* MgCu2 Laves phase: DFT (PBEsol) aggregate shear modulus 43.2 GPa, effective isotropic Young modulus Y 114 GPa, Poisson coefficient ν in the isotropic approximation 0.320, C11 150 GPa, C12 83.2 GPa, C13 83.2 GPa; vs measured: shear modulus 36 GPa (Voigt average from measured stiffnesses), C11 125 GPa, C12 71.7 GPa
* rhombohedral germanium telluride: DFT (PBE) aggregate shear modulus 23.5 GPa, effective isotropic Young modulus Y 56.6 GPa, Poisson coefficient ν in the isotropic approximation 0.205, C11 86.7 GPa, C12 17.1 GPa, C13 17.7 GPa; vs measured: shear modulus 23.4 GPa (ultrasonic pulse-echo time of flight), Young's modulus 58.5 GPa (rhombohedral, ceramic, 300 K, derived from ultrasonic sound velocities), Poisson's ratio 0.27 (resonant ultrasound spectroscopy at room temperature)
* bcc lithium metal: vdW-DF2 aggregate shear modulus 4.31 GPa, effective isotropic Young modulus Y 11.8 GPa, Poisson coefficient ν in the isotropic approximation 0.366, C11 15.5 GPa, C12 14.2 GPa, C13 14.2 GPa; vs measured: shear modulus 4.24 GPa (bcc, 298 K), Young's modulus 11.8 GPa, Poisson's ratio 0.362, C11 13.42 GPa (bcc, single crystal, 298 K), C12 11.44 GPa (bcc, single crystal, 298 K)